Highest zone-center phonon (calculated without LO-TO splitting), by material and method

orthorhombic LaFeO3 (Pnma): calculated: r²SCAN+U 666 cm⁻¹ | expt.: 641.9 cm⁻¹ (powder, 80 K, Raman)
Cu2O(SeO3) (P213): calculated: r²SCAN 798 cm⁻¹ | expt.: 831 cm⁻¹ (cubic P2_13, single crystal, 20 K, IR reflectance)
Cs2AgBiCl6 double perovskite (Fm-3m): calculated: PBE 255.2 cm⁻¹; HSE06 271.8 cm⁻¹; PBEsol 273.8 cm⁻¹ | expt.: 282 cm⁻¹ (powder, Raman); 280 cm⁻¹ (single crystal, Raman spectroscopy at 532 nm)
C2N2Se3 (Pnma): calculated: rVV10 2098 cm⁻¹; LDA 2135 cm⁻¹; r²SCAN+D3(BJ) 2186 cm⁻¹ | expt.: 2130 cm⁻¹ (powder, ATR FT-IR)